{"formula": "LaHTe(10-11) surface", "sg": "P-6m2, no. 187", "xc": "DFT (r2SCAN)", "remark": "may be polar", "surface energy γ [J m-2]": 0.75}
{"formula": "β-lithium metatitanate", "sg": "C2/c, no. 15", "xc": "Boltzmann equation in r²SCAN", "lattice thermal conductivity anisotropy ratio κ_max/κ_min at room temperature (BTE, r2SCAN)": 1.50, "κ_lat along the lowest-conductivity axis (T = 300 K, BTE, r²SCAN) [W m-1 K-1]": 2.35, "mean relative spectral width of the phonon modes at room temperature from Boltzmann transport theory at the r²SCAN level [%]": 7.17, "r²SCAN-calculated mean κph at room temperature [W m-1 K-1]": 3.01, "experimental value": "thermal conductivity 3 W/(m K) (polycrystal, 300 K, laser flash diffusivity and heat capacity)"}
{"formula": "AuScSe2", "sg": "R-3m, no. 166", "xc": "hybrid DFT (HSE06)", "calculated smallest direct gap [eV]": 2.35, "calculated SOC-corrected band gap [eV]": 1.46}
{"formula": "NdAgZn2", "sg": "Pnma", "xc": "DFT (r2SCAN)", "spectral bandwidth of optical hyperbolicity [eV]": 0.00, "chroma in the L*a*b* color space": 4, "lightness in CIE L*a*b* colour space": 80, "a*": 1, "b*": 4, "smallest principal value of ħω_p [eV]": 2.61}
{"formula": "ordered Mg0.8Cd0.2Se(11-21) surface", "sg": "P3m1, no. 156", "xc": "r²SCAN+rVV10", "remark": "may be polar", "surface energy γ [J m-2]": 0.63}
{"formula": "BaO3", "sg": "P-42_1m, no. 113", "case": "carriers: electrons", "xc": "a model fitted to full electron-phonon transport (PBEsol, on bands fitted to HSE06's)", "optimal orientation-averaged n-type S²σ from a model fitted to full e-ph matrix elements [μW/(cm K²)]": 2.2}
{"formula": "BaBi2", "sg": "Cmcm, no. 63", "xc": "r²SCAN+rVV10", "cell volume per atom [Å^3/atom]": 36.7}
{"formula": "SbO(PO4)", "sg": "C2/c, no. 15", "xc": "r²SCAN+rVV10", "frequency of the lowest Γ-point optical mode [cm^-1]": 63, "highest Γ-point phonon frequency including LO–TO splitting [cm^-1]": 1203}